trigonal InAl$_{2}$AsSb$_{2}$ [P3m1] was studied in BEEF-vdW, where its volume equals 30.3 Å³ per atom.

trigonal SbGa$_{3}$N$_{3}$As [P3m1] was studied in SCAN+rVV10, where its computed band gap equals 0.00 eV.

Pb2IrBiO6 [R-3] was studied in SevenNet-l3i5 (machine-learned potential), where its lowest optical phonon at the zone centre (negative if imaginary) equals 62.25 cm⁻¹.

Within optPBE-vdW, HfRh2Cu [P4/mmm] is found to have an elastic Debye temperature of 344.9 K.

trigonal LuF$_{3}$ [P$\bar{3}$m1] was studied in DFT (PBEsol), where its mean electronic relative permittivity equals 2.479, its long-wavelength refractive index (mean over directions) equals 1.575 and its birefringence (extraordinary less ordinary index) equals -0.002. When LuF3 (Pnma) is measured, the electronic permittivity is 2.453 (along c, 295 K, polarized infrared reflectance) and the refractive index is 1.525 (at 589 nm, only one index listed).

monoclinic Ba$_{2}$AlTe$_{4}$ [P2$_{1}$/m] was studied in r2SCAN meta-GGA, where its lattice constant a equals 8.146 Å, its lattice constant b equals 6.805 Å, its lattice constant c equals 9.921 Å, its density equals 5.144 g/cm³, its mean distance to the nearest neighbour equals 2.871 Å and its β of the conventional cell equals 107.6 °.

Within PET-OMAD-S (machine-learned potential), rhombohedral LiSnAs [R$\bar{3}$m] (biaxially strained by -1% in the (10$\bar{1}$0) plane) is found to have a volume of 21.6 Å³ per atom.

Au2Al2Se3S [Pm] was studied in PBEsol+D3(BJ) (remark: doubtful: it relaxed to a cell whose proportions differ from the given one's by over 8%), where its formation energy equals -0.49 eV per atom.

Ba2SeH2 [I4/mmm] was studied in r2SCAN meta-GGA (remark: without LO-TO splitting), where its highest zone-center phonon frequency equals 857 cm⁻¹.

Within SCAN+rVV10, orthorhombic Sr$_{2}$Ru$_{4}$GaGeAs$_{2}$ [Amm2] is found to have a density of states within about 0.4 eV of the Fermi level of 0.458 states/eV per atom.

Within DFT (PBEsol), tetragonal Pb$_{4}$Zr$_{3}$O$_{10}$ [I4/mmm] is found to have a volume of 14.7 Å³ per atom.

Within HSE06 hybrid DFT, orthorhombic Y$_{2}$ScAlN$_{4}$ [Pmmm] is found to have a computed band gap of 1.43 eV.

Within r2SCAN meta-GGA, triclinic Zn$_{2}$Cd$_{2}$SeS$_{3}$ [P1] is found to have a volume of 22.4 Å³ per atom.

Within r2SCAN meta-GGA, trigonal MgZn$_{3}$S$_{4}$ [P3m1] (remark: without LO-TO splitting) is found to have a highest zone-center phonon frequency of 392 cm⁻¹.

Within DFT (PBEsol), TiTaAl [P63/mmc] is found to have a volume of 16.3 Å³ per atom.

Within HSE06 hybrid DFT, cubic ZrTiW$_{4}$ [F$\bar{4}$3m] (remark: doubtful: it includes the strain energy of another functional's geometry) is found to have a formation energy of -0.03 eV per atom.

Within r2SCAN meta-GGA, trigonal Ag$_{2}$CuAl$_{3}$ [P$\bar{3}$m1] (in the Pd$_{2}$CuAl$_{3}$ lattice) is found to have a density of states within about 0.2 eV of the Fermi level of 0.307 states/eV per atom, a Drude plasma energy (mean over directions) of 6.448 eV, a Drude plasma energy (in the basal plane) of 6.534 eV, a Drude plasma energy (along c) of 6.271 eV, a resistivity times mean free path, ρλ (mean over directions) of 11.09 10⁻¹⁶ Ω m² and a resistivity times mean free path, ρλ (in the basal plane) of 10.71 10⁻¹⁶ Ω m².

rhombohedral In$_{3}$BPSb$_{3}$ [R3m] was studied in r2SCAN meta-GGA, where its formation energy equals 0.07 eV per atom.

Within AM05, monoclinic Cu$_{2}$ZnAl$_{2}$Se$_{5}$ [Cm] is found to have a hole mass (harmonic mean over directions) of 0.654 m_e.

Within evGW0@r2SCAN, trigonal Sc$_{2}$InGaN$_{4}$ [P3m1] is found to have a computed smallest direct gap of 2.539 eV.

Zn2GaAl2 [P2/m] was studied in r2SCAN meta-GGA, where its formation energy equals 0.15 eV per atom.

tetragonal BaIn$_{2}$Ga$_{2}$ [I4/mmm] (P = 2 GPa) was studied in HSE06 hybrid DFT (remark: without LO-TO splitting), where its highest zone-center phonon frequency equals 226 cm⁻¹.

Within HSE06 hybrid DFT, monoclinic CuCdAlS$_{3}$ [Cm] is found to have a formation energy of -0.89 eV per atom.

Within r2SCAN meta-GGA, monoclinic Ba$_{2}$V$_{3}$O$_{9}$ [P2$_{1}$] (biaxially strained by +0.5% in the (001) plane) is found to have a longest distance from Ba to its first shell of neighbours of 3.185 Å and a strain normal to the (001) plane of -0.248 %.